We ran vdW-DF3-opt2 on Pt₂Ni₃Sn₄ (P3m1, #156) and found that its calculated energy band gap is 0.00 eV. When α-ruthenium(III) iodide (R3̄, #148) is calculated with r2SCAN+rVV10, the calculated energy band gap is 0.00 eV. When the (311) surface of L12 Ni3Fe (Pm-3m) (5.3 Å film) is calculated with optPBE-vdW, the calculated energy band gap is 0.00 eV. We ran r2SCAN+SOC on Sc₄Rh₃Cu (P4/mmm, #123) and found that its calculated energy band gap is 0.00 eV. When the (100) surface of K3VO4 (I-42m) (8.3 Å film) is calculated with HISS, the calculated energy band gap is 4.67 eV. When silicon mononitride (SiN) (Pnnm, #58) is calculated with DFT-r2SCAN, the calculated energy band gap is 2.06 eV. When ordered Sn₀.₅Ge₀.₅Se (P2₁/m, #11) is calculated with DFT-HSE06, the calculated energy band gap is 1.18 eV. When ordered CdS₀.₂Se₀.₈(100) surface (I4̄m2, #119) (6.4 Å slab) is calculated with r2SCAN+rVV10, the calculated energy band gap is 1.85 eV. We ran DFT-HSE06 on VNiGe(001) surface (P2₁/m, #11) (20.1 Å slab) and found that its calculated energy band gap is 0.00 eV. We ran rVV10 on Hf₃Si(110) surface (I4̄, #82) (7.6 Å slab) and found that its calculated energy band gap is 0.00 eV. When VCu₃O₆ (Cmc2₁, #36) is calculated with DFT (LDA), the calculated energy band gap is 0.00 eV. When perovskite LuGaO₃(100) surface (Pnma, #62) (11.0 Å slab) is calculated with HISS, the calculated energy band gap is 5.03 eV. We ran DFT-PBEsol on CdAlInO₄ (Imma, #74) and found that its calculated energy band gap is 1.49 eV. We ran DFT-HSE06 on chromium aluminum carbide (Cr₂AlC) (R3m, #160) and found that its calculated energy band gap is 0.00 eV. Experimentally, Cr2AlC (P63/mmc) has a band gap of 0 eV (a metal, no gap). We ran WC on Pt₃Au(110) surface (Pmmm, #47) (4.6 Å slab) and found that its calculated energy band gap is 0.00 eV. We ran DFT-HSE06 on a (112̄0) slab of nickel carbide (Ni₃C) (P6₃22, #182) (6.8 Å slab) and found that its calculated energy band gap is 0.00 eV.